With revTPSS, we obtain for CoCu<sub>3</sub>C<sub>6</sub>N<sub>6</sub> (space group P-31m) an electron effective mass of 2.04 m_e.

With r²SCAN, we obtain for Ta2W9Mo (space group P-3m1) (-0.8% biaxial strain in the (11-20) plane) a density of states within about 0.4 eV of the Fermi level of 0.365 states/eV per atom, an energy relative to the unstrained cell of 3.413 meV/atom and a mean in-plane stress, positive in tension of -4.172 GPa.

Calculations on CoCu (space group P-3m1) (at a pressure of 10 GPa) with GGA-PBEsol yield a volume of 10.4 Å³/atom.

Calculations on HfTa<sub>2</sub>VC<sub>3</sub> (space group R3m) ((0001) plane strained biaxially by +1%) with GGA-PBEsol yield a volume of 12.1 Å³/atom.

With HSE, we obtain for Ag<sub>2</sub>ZnSiS<sub>2</sub>Te<sub>2</sub> (space group Pm) a calculated band gap of 0.73 eV.

With r²SCAN, we obtain for Ba<sub>4</sub>RhAu (space group C2/m) a mean distance from the Rh site to its 6 nearest neighbours of 3.078 Å.

Calculations on C<sub>6</sub>H<sub>10</sub>Cl<sub>4</sub>N<sub>4</sub>Pt (space group P-1) (at a pressure of 3 GPa) with HSE06+D3 yield a lattice constant a of 6.787 Å, a lattice constant b of 6.691 Å, a lattice constant c of 7.002 Å, a density of 2.885 g/cm³, a mean distance to the nearest neighbour of 1.267 Å and a shortest distance from Pt to its first shell of neighbours of 2.287 Å. When C6H10Cl4N4Pt (P-1) is measured, a = 7.022 Å (293 K, powder X-ray diffraction, on the paper's own axes).

With rVV10, we obtain for CSe<sub>2</sub> (space group P4<sub>2</sub>/mnm) a formation energy of 0.70 eV/atom.

With HSE06+BSE, we obtain for In2F3 (space group C2/m) (-0.75% biaxial strain in the (001) plane) a binding energy of the lowest direct exciton of 0.494 eV and an energy of the lowest bright exciton of 2.330 eV.

Calculations on Nb<sub>4</sub>MnRu (space group Amm2) with AM05 yield a density of states within about 0.4 eV of the Fermi level of 0.760 states/eV per atom.

Calculations on Pt3Si (space group Pm-3m) with SCAN yield a volume of 14.1 Å³/atom.

Calculations on ordered Hg<sub>0.2</sub>Zn<sub>0.8</sub>S<sub>0.6</sub>Se<sub>0.4</sub> (space group Imm2) ((100) plane strained biaxially by -2.4%) with r²SCAN yield an energy relative to the unstrained cell of 10.09 meV/atom and a mean in-plane stress, positive in tension of -3.013 GPa.

With GGA-PBEsol, we obtain for HfAuF6 (space group R-3) (remark: doubtful: it relaxed to a cell whose proportions differ from the given one's by over 8%) a density of states within about 0.2 eV of the Fermi level of 0.886 states/eV per atom.

With PET-OMat-S (machine-learned potential), we obtain for Fe<sub>2</sub>AgSe<sub>2</sub> (space group I4/mmm) a lowest optical phonon at the zone centre (negative if imaginary) of 14.29 cm⁻¹.

With vdW-DF3-opt1, we obtain for C10H6Cl2AuI4N2 (space group P-1) (-3% biaxial strain in the (001) plane) a density of states within about 0.4 eV of the Fermi level of 0.112 states/eV per atom.

Calculations on HgInPSe (space group R3m) with HSE yield a calculated smallest direct gap of 0.619 eV.

With r²SCAN, we obtain for Hf<sub>3</sub>Zr<sub>3</sub>AgSb<sub>2</sub> (space group P-62m) a volume of 21.8 Å³/atom.

Calculations on C<sub>14</sub>H<sub>12</sub>Br<sub>4</sub> (space group P-1) (at a pressure of 1.5 GPa) with HSE06+D3 yield a volume of 11.3 Å³/atom. In the lab, C14H12Br4 (P-1) at ambient pressure shows a volume of 12.28 Å³/atom (100 K, diffraction).

Calculations on BAlPSb (space group I2<sub>1</sub>2<sub>1</sub>2<sub>1</sub>) with PET-OMat-S (machine-learned potential) yield a shear modulus (Hill average) of 51.17 GPa, a Young's modulus (Hill average) of 127.3 GPa, a highest zone-centre vibration of the computed cell of 573.4 cm⁻¹, an energy relative to the P-4m2 order of -24.85 meV/atom, a Poisson's ratio (Hill average) of 0.244 and a Vickers hardness (empirical estimate) of 7.726 GPa.

Calculations on Pd<sub>3</sub>Se<sub>2</sub> (space group R32) with r²SCAN yield a density of states within about 0.2 eV of the Fermi level of 0.370 states/eV per atom, a shear modulus (Hill average) of 32.88 GPa, a Young's modulus (Hill average) of 88.76 GPa, an elastic constant C11 of 150.3 GPa, an elastic constant C12 of 96.46 GPa and an elastic constant C13 of 61.33 GPa.

Calculations on Nb<sub>3</sub>Hf<sub>3</sub>GeSi<sub>2</sub> (space group P-62m) with PET-OMat-S (machine-learned potential) yield an elastic constant C44 of 81.58 GPa, a Poisson's ratio (Hill average) of 0.287, a longitudinal speed of sound in a polycrystal of 5.176 km/s, a transverse speed of sound in a polycrystal of 2.830 km/s and an elastic Debye temperature of 358.4 K.

With r2SCAN+D3(BJ), we obtain for α-MoB<sub>2</sub> ((11-20) plane strained biaxially by +3%) a density of states within about 0.2 eV of the Fermi level of 0.506 states/eV per atom, a mean Fermi velocity of 6.369 10⁵ m/s, an energy relative to the unstrained cell of 30.08 meV/atom and a mean in-plane stress, positive in tension of 17.81 GPa.

Calculations on Ta<sub>2</sub>MoSi<sub>2</sub> (space group P4/mbm) with r²SCAN yield an elastic constant C33 of 316.8 GPa, an elastic constant C44 of 163.3 GPa, a Poisson's ratio (Hill average) of 0.258, a longitudinal speed of sound in a polycrystal of 6.032 km/s, a transverse speed of sound in a polycrystal of 3.443 km/s and an elastic Debye temperature of 460.1 K.

With GGA-PBEsol, we obtain for CrAu<sub>5</sub> (space group C2/m) (+1% [001] uniaxial strain) a longest distance from Au to its first shell of neighbours of 2.894 Å and a mean transverse strain of -0.359 %.